GaInPd2ScLa in P2/m, (1,1) superlattice by DFT-r2SCAN -> cell volume per atom 21 Å³ per atom
ordered Ta0.5Nb0.5Mo3 in P4/mmm, (1,1) superlattice by DFT-r2SCAN -> cell volume per atom 16 Å³ per atom
AgMgAs in P4/nmm by PET-OMAD-S (machine-learned potential) -> cell volume per atom 19 Å³ per atom; vs measured: AgMgAs (F-43m): volume = 20.25 Å³/atom (diffraction)
TiTaSi2 in P21/m, (4,4) superlattice by MACE-MPA-0 (machine-learned potential) -> cell volume per atom 15 Å³ per atom
Ga2In2P2AsSb in C2, (3,3) superlattice by SevenNet-0 (machine-learned potential) -> cell volume per atom 26 Å³ per atom
GaAlCoIr2FeMn2 in P-4m2, (2,2) superlattice by PET-OMat-S (machine-learned potential) -> cell volume per atom 13 Å³ per atom
Mg2SrAsP in Cmme, (2,2) superlattice by PET-MAD-S 1.6 (machine-learned potential) -> cell volume per atom 23 Å³ per atom
CoNiPdInSb in Pmc21, 2 + 2 superlattice by DFT-PBEsol -> cell volume per atom 16 Å³ per atom
PbSnZr6 in P-3m1, (2,2) superlattice by DFT-r2SCAN -> cell volume per atom 23 Å³ per atom
ordered TaAs0.5P0.5 in Pmm2, (4,4) superlattice by DFT-PBEsol -> cell volume per atom 16 Å³ per atom
ordered Ba0.5Sr0.5Sb2 in P-1, (2,2) superlattice by PET-OMat-S (machine-learned potential) -> cell volume per atom 35 Å³ per atom
SrGeN in P4/nmm by vdW-DF3-opt1 -> cell volume per atom 18 Å³ per atom
Mg2CaS3 in P-3m1 by PET-OMat-S+D3(BJ) (machine-learned potential) -> cell volume per atom 19 Å³ per atom
InScTe2 in P-3m1, (3,3) superlattice by PET-OMat-S (machine-learned potential) -> cell volume per atom 31 Å³ per atom
Sc2Te3 in I41md by DFT-PBEsol -> cell volume per atom 38 Å³ per atom; vs measured: Sc2Te3 (Fddd): volume = 29.41 Å³/atom (298 K, diffraction)
Ti4Ag in I4/mmm by r2SCAN+D3(BJ) -> cell volume per atom 17 Å³ per atom
Ru3WTa4 in P4/mmm by OFR2 -> cell volume per atom 16 Å³ per atom
HfZrCSe in P-6m2 by PET-OMAD-S (machine-learned potential) -> cell volume per atom 16 Å³ per atom
ordered ZnSe0.5S0.5 in P4/mmm, (3,3) superlattice by DFT-HSE06 -> cell volume per atom 18 Å³ per atom
Mo3Cr3Si2 in R32, (1,1) superlattice by PET-OMat-S (machine-learned potential) -> cell volume per atom 13 Å³ per atom
InHfN2 in P4/mmm, (1,1) superlattice by PET-OMat-S (machine-learned potential) -> cell volume per atom 13 Å³ per atom
SnZnTe2 in R-3m, (2,2) superlattice by DFT-r2SCAN -> cell volume per atom 28 Å³ per atom
Hg4Zn2TeSSe4 in Cm, (1,1) superlattice by DFT-PBEsol -> cell volume per atom 27 Å³ per atom
SnAuU in P63/mmc by DFT-PBEsol -> cell volume per atom 21 Å³ per atom